First-principles data

With r²SCAN, we obtain for Sr₂RuO₅ (Pnma, No. 62) a ρ of 5.57 g/cc, an energy above the convex hull of competing phases of 14 meV/atom and a cohesive energy of 5.17 eV/atom.
With r²SCAN, we obtain for K₂SrTc₂O₅F₂ (I4/mmm, No. 139) a B0 of 101 GPa.
Calculations on CoGaGe2 (P3m1) with r²SCAN yield a formation enthalpy of -0.04 eV/atom.
Calculations on Cd₂BiBr (Pna2₁, No. 33) with r2SCAN+rVV10 yield an atomic volume of 34.9 Å3/atom.
Calculations on Mg₃RuO₅ (Cc, No. 9) with r²SCAN yield an atomic volume of 10.2 Å3/atom.
Calculations on Sm2Zr3Ge4 (P21/c) with r²SCAN yield a modulus of elasticity in shear of 68 GPa and a Young's modulus (Y) of 168 GPa.
With PBEsol+DMFT at 600 K, paramagnetic, we obtain for Li₅Cu₃Mn₄O₁₂ (C2/m, No. 12) (double counting: following, bands: pbesol, kelvin: 600) a paramagnetic DFT+DMFT gap of 1.5 eV, a largest dynamically screened local magnetic moment along a single axis in the paramagnetic phase (DMFT) of 3.00 μB and a largest DMFT instantaneous local moment m_inst along the spin quantisation axis of 3.16 μB.
Calculations on ZrNb₂O₇ (Pmmm, No. 47) with r2SCAN+rVV10 yield a magnetization M of 0.00 μB per atom.
Calculations on InGaS3 (Cmc21) (gap: G0W0, wavelength: 589, thickness: 500) with an independent-particle absorption spectrum (r2SCAN, shifted to G0W0's gap) yield a calculated absorption onset relative to the band gap of 0.20 eV, a refractive index at 589 nm of 2.54 and a birefringence (λ = 589 nm) of 0.102.
Calculations on GaGeAs₂ (Cm, No. 8) with HSE yield a calculated band gap of 1.12 eV.
With r²SCAN, we obtain for Sc₄N (R3̄m, No. 166) a formation enthalpy of -0.87 eV/atom.
With r²SCAN, we obtain for Hf₂Ti₂Pd (I4/mmm, No. 139) (spin-restricted) an atomic volume of 18.4 Å3/atom.
Calculations on SrNiHf₂O₆ (C2/m, No. 12) with r2SCAN+U yield a magnetization M of 0.00 μB per atom.
Calculations on Sr₂RhSe₃F (Pc, No. 7) with r²SCAN yield an atomic volume of 23.6 Å3/atom.
Calculations on Cu2In2O5 (Pna21) with r²SCAN yield an atomic volume of 11.9 Å3/atom. As measured, it has a volume of 11.85 Å³/atom (diffraction).
Calculations on YV₅Co₃ (I4/mmm, No. 139) with r²SCAN yield a magnetization M of 0.23 μB per atom.
With r²SCAN, we obtain for Nb₇B₂ (Pmmn, No. 59) a ρ of 8.23 g/cc, an energy above the convex hull of competing phases of 26 meV/atom, a cohesive energy of 6.75 eV/atom and a total DOS at the Fermi energy of 0.86 per eV per atom.
Calculations on the (010) surface of YNi2Pd4 (Cmmm) with GGA-PBEsol yield a γ_surf of 1.84 J/m².
Calculations on Ir₂SiO₇ (P222₁, No. 17) with r2SCAN+rVV10 yield a magnetization M of 0.00 μB per atom.
With r²SCAN, we obtain for Fe6Al5Ge (P2/m) a formation enthalpy of -0.15 eV/atom.
Calculations on GaTiSbO₆ (P3̄1c, No. 163) with r2SCAN+rVV10 yield a calculated band gap of 2.59 eV.
Calculations on Ti7Mn8Ga (P4mm) with r²SCAN yield an atomic volume of 14.0 Å3/atom.
With r2SCANh, we obtain for NaBaZnInO₄ (I4̄, No. 82) a magnetization M of 0.00 μB per atom.
With r2SCAN+rVV10, we obtain for Nb2Te (P4/nmm) a B0 of 73 GPa.